Ba3La2Gd2O9 (R3); r²SCAN; calculated least direct gap: 3.67 eV
MgMo3S4 (magnesium molybdenum sulfide) (P-1, no. 2); HSE06; calculated least direct gap: 2.00 eV
AcCuTe2 (actinium copper telluride) (P2_1/c, no. 14); HSE06; calculated least direct gap: 1.46 eV
Sr2ZnBeF8 (strontium zinc beryllium fluoride) (I-4, no. 82); r2SCAN+rVV10; calculated least direct gap: 6.65 eV
LiNpO4 (Cmmm); HSE06; calculated least direct gap: 2.67 eV
CaPbB2O6 (R-3, no. 148); HSE06; calculated least direct gap: 4.25 eV
PbBiO(PO4) (C2/m); r²SCAN; calculated least direct gap: 3.45 eV
MgSb2Te4 (C2/m, no. 12); r2SCAN+rVV10; calculated least direct gap: 0.75 eV
RbGaH2 (rubidium gallium hydride) (Pnma, no. 62); HSE06; calculated least direct gap: 1.92 eV
CaSn2N2 (calcium tin nitride) (P-3m1, no. 164); HSE06; calculated least direct gap: 2.11 eV
LiGaSnO4 (P4122); HSE06; calculated least direct gap: 4.76 eV
ReOsAl3Si (rhenium osmium aluminum silicide) (Amm2, no. 38); r²SCAN; calculated least direct gap: 0.58 eV
Ba3O4I2 (C2/c, no. 15); HSE06; calculated least direct gap: 4.69 eV
delafossite AgCoO2 (R-3m); HSE06; calculated least direct gap: 3.51 eV
Ra2ZnAs2 (radium zinc arsenide) (Ibam, no. 72); HSE06; calculated least direct gap: 1.41 eV
YCuSe2 (yttrium copper selenide) (C2/m, no. 12); HSE06; calculated least direct gap: 2.04 eV
PtSeS (P6_3mc, no. 186); HSE06; calculated least direct gap: 1.57 eV
Cd3BeTe4 (cadmium beryllium telluride) (P-4m2, no. 115); HSE06; calculated least direct gap: 1.87 eV
zinc-blende BP (F-43m, no. 216); r2SCAN+rVV10; calculated least direct gap: 3.60 eV [experiment: BP (F-43m): smallest direct gap = 4.25 eV (film, photo- and electroreflectance)]
CuSr2O2Br (R-3m, no. 166); r²SCAN; calculated least direct gap: 2.88 eV
PICl4 (Pbcm, no. 57); HSE06+D3; calculated least direct gap: 2.99 eV; density: 2.68 g/cm³; energy above competing phases: 59 meV/atom
KVO2(OH)2 (Fdd2); HSE06; calculated least direct gap: 5.59 eV; density: 2.33 g/cm³
LaNa3H2O2 (R-3m, no. 166); HSE06; calculated least direct gap: 5.12 eV
delafossite InCuO2 (R-3m, no. 166); HSE06; calculated least direct gap: 2.67 eV
Zn5Mg2Ge4TeO18 (P3, no. 143); GGA-PBEsol; calculated least direct gap: 2.30 eV
LaInO2 (R-3m); r²SCAN; calculated least direct gap: 1.67 eV
K2Sn2O3 (potassium tin oxide) (I2_13, no. 199); HSE06; calculated least direct gap: 1.89 eV
BaIn2SiTe6 (I422); HSE06; calculated least direct gap: 1.55 eV
KInZr2O6 (potassium indium zirconium oxide) (P-1, no. 2); r2SCAN+rVV10; calculated least direct gap: 4.41 eV
K2Zn2O3 (P21/c); HSE06; calculated least direct gap: 3.15 eV
GaLiP2S6 (P312, no. 149); HSE06; calculated least direct gap: 2.77 eV
CdSnCl6 (R-3); r2SCAN+rVV10; calculated least direct gap: 2.56 eV